crystal & space group & case & theory & remark & result & experiment \\
\hline
Cd5B3O9Cl & Cm & neutral B vacancy (site 2 of 2), 36-atom cell & DFT-HSE06 & - & calculated widest gap near the Fermi level 2.882 eV; calculated gap between filled and empty levels 2.882 eV; net spin moment of the cell 1 μB; largest spin moment on one atom 0.372 μB & - \\
RbLiAg2Br4 & I222 & neutral Br vacancy defect, periodic cell with 32 atoms & DFT-HSE06 & - & calculated widest gap near the Fermi level 2.108 eV; calculated gap between filled and empty levels 0.000 eV & - \\
MgY2S4 & Cmc21 & - & r2SCAN+D3(BJ)-ATM & - & calculated widest gap near the Fermi level 1.674 eV; calculated gap between filled and empty levels 1.674 eV & MgY2S4 (phase not stated): band gap 2.38 eV (monoclinic) \\
B$_{2}$CsO$_{6}$Ta & Pmn2$_{1}$ & Hf-on-Ta substitution (Hf$_\text{Ta}$), 1 of 4 replaced & r2SCAN+D3(BJ) & - & calculated widest gap near the Fermi level 3.612 eV; calculated gap between filled and empty levels 0.765 eV & - \\
V4O9Br & Cm & close pair & DFT-HSE06 & - & calculated widest gap near the Fermi level 1.153 eV; calculated gap between filled and empty levels 0.755 eV; net spin moment of the cell 2 μB; largest spin moment on one atom 0.978 μB & - \\
SrZnC2N4 & P21/m & Al substituting for C (site 1 of 2), 1 in 8 & DFT-r2SCAN & - & calculated widest gap near the Fermi level 2.756 eV; calculated gap between filled and empty levels 0.000 eV & - \\
orthorhombic CuGeO3 & Pmma & Mn substituting for Cu, 1 in 6 & HISS & not the ground state & calculated widest gap near the Fermi level 2.608 eV; calculated gap between filled and empty levels 0.945 eV; net spin moment of the cell 10 μB; largest spin moment on one atom 4.118 μB & undoped CuGeO3 (Pmma): optical gap 3.5 eV (roughly, at an unstated temperature, from the absorption edge) \\
S$_{3}$Te$_{5}$Zn$_{8}$ & Pm & - & DFT-HSE06 & - & calculated widest gap near the Fermi level 1.462 eV; calculated gap between filled and empty levels 1.462 eV & - \\
CsAuZnTe2 & C2/m & - & DD-r2SCANH & - & calculated widest gap near the Fermi level 2.620 eV; calculated gap between filled and empty levels 2.620 eV & - \\
Mn3WO6 & R3 & neutral Mn vacancy (site 2 of 3), 40-atom cell & GW (G0W0@r2SCAN) & - & calculated widest gap near the Fermi level 3.038 eV; calculated gap between filled and empty levels 3.038 eV & - \\
In6GaAlP8 & R3m & neutral In vacancy defect (site 2 of 6), periodic cell with 48 atoms & DFT-HSE06 & doubtful: the run may have ended in a false, metastable or unconverged electronic or spin state & calculated widest gap near the Fermi level 0.637 eV; calculated gap between filled and empty levels 0.000 eV & - \\
hexagonal gallium(II) sulfide & - & Pd-on-Ga substitution (Pd$_\text{Ga}$), 1 of 16 replaced & HSE06+D3(BJ) & - & calculated widest gap near the Fermi level 0.864 eV; calculated gap between filled and empty levels 0.000 eV & undoped GaS (P63/mmc): band gap 2.5 eV \\
4H-zinc sulfide & - & As-on-Zn substitution (As$_\text{Zn}$) (site 2 of 2), 1 of 16 replaced & HSE06+SOC & - & calculated widest gap near the Fermi level 1.060 eV; calculated gap between filled and empty levels 0.590 eV; net spin moment of the cell 0.994 μB; largest spin moment on one atom 0.333 μB; largest orbital moment on one atom, in size 0.254 μB & undoped ZnS (4H, P63mc): band gap 3.85 eV \\
germanium selenide & Cm & neutral Se vacancy (V$_\text{Se}$) (4-fold site), calculated in a cell of 30 atoms & LC-ωPBE & - & calculated widest gap near the Fermi level 4.631 eV; calculated gap between filled and empty levels 4.631 eV & undoped GeSe (orthorhombic, Pnma): band gap 1.16 eV \\
Ca$_{2}$I$_{6}$Mn & - & isolated sheet & HISS & - & calculated widest gap near the Fermi level 4.935 eV; calculated gap between filled and empty levels 4.935 eV; largest spin moment on one atom 4.762 μB & - \\
CaSnO3 & R-3 & Co substituting for Ca, 1 in 8 & DD-RSH-CAM & - & calculated widest gap near the Fermi level 6.163 eV; calculated gap between filled and empty levels 6.163 eV; net spin moment of the cell 3 μB; largest spin moment on one atom 2.805 μB & undoped CaSnO3 (R-3): band gap 4.4 eV (powder, optical absorption) \\
barium triselenide & P2$_{1}$2$_{1}$2 & Br-on-Se substitution (Br$_\text{Se}$) (site 2 of 3), 1 of 24 replaced & DFT-HSE06 & - & calculated widest gap near the Fermi level 0.241 eV; calculated gap between filled and empty levels 0.000 eV & undoped BaSe3 (P-421m): band gap 1.6 eV (powder, optical absorption edge) \\
Hf$_{2}$S$_{3}$Se$_{5}$Sn$_{2}$ & P3m1 & neutral Se-on-Sn antisite defect (Se$_\text{Sn}$) (next to 6 Se), calculated in a cell of 36 atoms & HSE06+D3(BJ) & - & calculated widest gap near the Fermi level 1.141 eV; calculated gap between filled and empty levels 1.141 eV & - \\
Zr3GeO8 & I-42m & Ru substituting for Ge, 1 in 4 & DFT-HSE06 & - & calculated widest gap near the Fermi level 3.205 eV; calculated gap between filled and empty levels 3.205 eV & - \\
Mo$_{3}$Te$_{4}$ & R-3 & - & DFT-HSE06 & - & calculated widest gap near the Fermi level 0.966 eV & band gap 0 eV (hR15, a metal, no gap) \\
Ga$_{3}$In$_{5}$S$_{2}$Se$_{6}$ & P3m1 & - & HSE06+D3(BJ) & - & calculated widest gap near the Fermi level 1.397 eV; calculated gap between filled and empty levels 1.397 eV & - \\
Hf$_{2}$PtS$_{6}$ & P-3m1 & neutral Hf vacancy (V$_\text{Hf}$), calculated in a cell of 36 atoms & DSH & - & calculated widest gap near the Fermi level 0.423 eV; calculated gap between filled and empty levels 0.000 eV & - \\
AsBa$_{4}$Mg$_{2}$O$_{5}$ & P1 & pair in the far arrangement & DFT-HSE06 & - & calculated widest gap near the Fermi level 2.111 eV; calculated gap between filled and empty levels 2.111 eV & - \\
α-copper indium diselenide & - & Sb-on-In substitution (Sb$_\text{In}$), doped with 10% antimony & HISS & - & calculated widest gap near the Fermi level 1.145 eV; calculated gap between filled and empty levels 1.145 eV & undoped CuInSe2 (chalcopyrite, I-42d): band gap 1.04 eV \\